Computed values

HfTaNbC3 (#44) by PBEsol => ΔEf -0.8 eV atom⁻¹
LaLuTaNbO8 (#3) by PBEsol => static εr 19
chalcopyrite copper aluminum selenide by r²SCAN => volume 22 A^3/atom [lab value: volume 21.54 Å³/atom (diffraction)]
Ga (elemental gallium) (#64), substitutional Ge, on 1 of 32 sublattice sites by PBEsol => lattice parameter a 4.607 Å, cell parameter along the b axis 7.592 Å, c 4.452 Å, average distance from the dopant site to its 7 nearest neighbors 2.701 Å, change in average atomic volume 0.287 %
LaGe2NbO8 (#119) by PBEsol => bulk modulus 174 GPa
Ni3Al4 (C2/m), (001) surface, 13.7 Å film by PBEsol (remark: doubtful: it includes the strain energy of another functional's geometry) => E_surf 1.6 J/m2
Mo3Al2C (#213), B-for-C substitution, on 1 of 4 sublattice sites by PBEsol => ΔE_sub -0.1 eV
C15 Laves phase BaPd2 (#227), neutral Pd-site vacancy, 24-atom simulation cell by r²SCAN => average outward breathing displacement of the defect's nearest neighbours 0.033 Å, largest displacement of a host atom 0.053 Å
CoNiCu (#156) by PBE => lattice parameter a 2.503 Å, c 6.211 Å, D_calc 8.925 g/cm³, mean nearest-neighbour (NN) spacing 2.473 Å, minimum interatomic distance 2.458 Å
In2S3 (diindium trisulfide) (#167), (10-11) surface, 8.2 Å thick film by PBE0@PBE => ionization energy 7.7 eV
Ga4PAs2Sb (P3m1), Se substituting for P, 1 in 4 by SCAN (remark: doubtful: it includes the strain energy of another functional's geometry) => ΔE_sub 0.3 eV
CdBeSeTe (#156) by PBE0 => theoretical widest band gap in the vicinity of the Fermi level 2.942 eV, theoretical energy gap between occupied and unoccupied states 2.942 eV
BaZrO3 (barium zirconium oxide) (#140), Sc-for-Zr substitution, on 1 of 6 sublattice sites by PBE => theoretical widest band gap in the vicinity of the Fermi level 3.184 eV, theoretical energy gap between occupied and unoccupied states 0.000 eV [lab value: undoped BaZrO3 (Pm-3m): band gap 5.02 eV (powder, diffuse reflectance)]
MgZnSe2 (P3m1), (11-20) surface, 6.2 Å film by PBE => mean nearest-neighbour (NN) spacing 2.470 Å, separation of the film's two opposite outermost atomic planes 4.546 Å, minimum interatomic distance 2.402 Å
(100) Li2AgF6 surface (#136), 4.7 Å thick film by PBE => density of states within about 0.2 eV of the Fermi energy 0.625 states/eV per atom
cobalt blue (CoAl2O4) by r²SCAN => lattice parameter a 8.091 Å [lab value: a = 8.08 Å (spinel)]
Ga3NO3 (#166), neutral Ga-site vacancy (next to 6 O), 28-atom supercell, referenced to the pure elements by PBE => formation energy E_f 7.1 eV
NiO (nickelous oxide) (#225), neutral Ni-site vacancy, 32-atom simulation cell by vdW-DF2 (remark: doubtful) => density of states within about 0.4 eV of the Fermi energy 0.514 states/eV per atom, total magnetic moment per cell 22.61 μ_B, largest on-site spin moment 1.479 μ_B
Ti2GeSi3 (C2), (100) surface, 4.2 Å film by PBE => mean nearest-neighbour (NN) spacing 2.472 Å, separation of the film's two opposite outermost atomic planes 2.522 Å, minimum interatomic distance 2.421 Å
Re2Al (#139), Ti-for-Re substitution, on 1 of 18 sublattice sites by LDA => density of states within about 0.4 eV of the Fermi energy 0.443 states/eV per atom
Hf2Zr2Nb2C3N3 (#6) by r²SCAN+rVV10 (remark: doubtful: it includes the strain energy of another functional's geometry) => ΔEf -1.4 eV atom⁻¹
α-tin(II) oxide, Cu-for-Sn substitution, on 1 of 16 sublattice sites by LDA => density of states within about 0.4 eV of the Fermi energy 0.164 states/eV per atom, total magnetic moment per cell 0.000 μ_B, largest on-site spin moment 0.000 μ_B
BiSbTe3 (#11), 2D sheet, 2 layers thick by LDA => electron affinity (EA) 4.7 eV
(110) MoNi surface (#123), 5.5 Å thick film by rSCAN => density of states within about 0.2 eV of the Fermi energy 1.065 states/eV per atom